{"formula": "Al₅In₃N₈", "sg": "Pm", "case": "Zn incorporated on the In sublattice (Zn_In) (site 1 of 3), 1 in 6", "xc": "DFT-r2SCAN", "calculated widest gap near the Fermi level [eV]": 2.175, "calculated gap between filled and empty levels [eV]": 0.000}
{"formula": "AlB2-type ZrB2", "sg": "P6/mmm", "case": "Hf substituting for Zr, 1 in 8", "xc": "MACE-MPA-0 (machine-learned potential)", "substitution energy [eV]": -0.09}
{"formula": "CuTi", "sg": "P4/mmm", "measured": "a = 3.14, c = 2.856 Å (δ, L1_0); CuTi (amorphous): density = 6.25 g/cm³", "xc": "DFT (LDA)", "lattice constant a [Å]": 2.614, "lattice constant c [Å]": 3.849, "density [g/cm³]": 7.036, "mean distance to the nearest neighbour [Å]": 2.614, "shortest distance between two atoms [Å]": 2.614}
{"formula": "VTi₂HfO₈", "sg": "Cm", "xc": "DFT-PBE", "remark": "doubtful", "electron effective mass [electron masses]": 2.96}
{"formula": "Si₃CGe₂", "sg": "I4̄m2", "case": "(100) facet, 7.3 Å film", "xc": "DFT-PBE", "mean distance to the nearest neighbour [Å]": 2.154, "distance between the film's outermost nuclei [Å]": 6.394, "shortest distance between two atoms [Å]": 1.855}
{"formula": "In₄AsN₃", "sg": "P4̄3m", "case": "neutral interstitial F (Fᵢ), 32-atom cell, from the pure elements", "xc": "PET-MAD-S 1.6 (machine-learned potential)", "formation energy [eV]": -2.71}
{"formula": "SnZrS₄", "sg": "P2/m", "case": "Se incorporated on the S sublattice (Se_S) (next to 1 Sn and 2 Zr), 1 in 16", "xc": "rev-vdW-DF2", "lattice constant a [Å]": 5.864, "lattice constant b [Å]": 3.669, "lattice constant c [Å]": 6.447, "mean distance from the doped site to its 3 nearest neighbours [Å]": 2.732, "change in volume per atom [%]": 0.922}
{"formula": "L12 AuCu₃", "sg": "Pm3̄m", "case": "neutral vacancy on the Au sublattice (V_Au), 32-atom cell", "xc": "DFT-r2SCAN", "density of states within about 0.4 eV of the Fermi level [states/eV per atom]": 0.277}
{"formula": "Ni₂PtCoSi₄", "sg": "P2₁/m", "xc": "SevenNet-0 (machine-learned potential)", "formation energy [eV per atom]": -0.56}
{"formula": "Pd₂CuRh₃", "sg": "P6̄2m", "xc": "revPBE", "magnetic moment [μB per atom]": 0.29}
{"formula": "Al₄CuRu", "sg": "R3̄m", "case": "Si incorporated on the Al sublattice (Si_Al) (10-fold site), 1 in 16", "xc": "DFT-PBE", "density of states within about 0.4 eV of the Fermi level [states/eV per atom]": 0.382}
{"formula": "HgCd₄Te₅", "sg": "Imm2", "case": "(100) facet, 4.6 Å film", "xc": "DFT-PBE", "ionization energy [eV]": 5.18}
{"formula": "Na₃HF₂", "sg": "C2/m", "xc": "PW91", "remark": "doubtful: it includes the strain energy of another functional's geometry", "formation energy [eV per atom]": -1.91}
{"formula": "trigonal Se", "sg": "P3₁21", "case": "neutral vacancy (V_Se), 27-atom cell, from the pure elements", "xc": "r2SCAN+D3(BJ)", "formation energy [eV]": 1.43}
{"formula": "Al₆NbTa", "sg": "C2/m", "case": "(010) facet, 3.8 Å film", "xc": "DFT-PBEsol", "mean distance to the nearest neighbour [Å]": 2.648, "distance between the film's outermost nuclei [Å]": 1.921, "shortest distance between two atoms [Å]": 2.618}
{"formula": "Zr₃O", "sg": "P6₃22", "measured": "Zr3O (P6322): a = 5.617, c = 5.185 Å (powder, doped, neutron diffraction)", "xc": "DFT-PBE", "lattice constant a [Å]": 5.652, "lattice constant c [Å]": 5.218}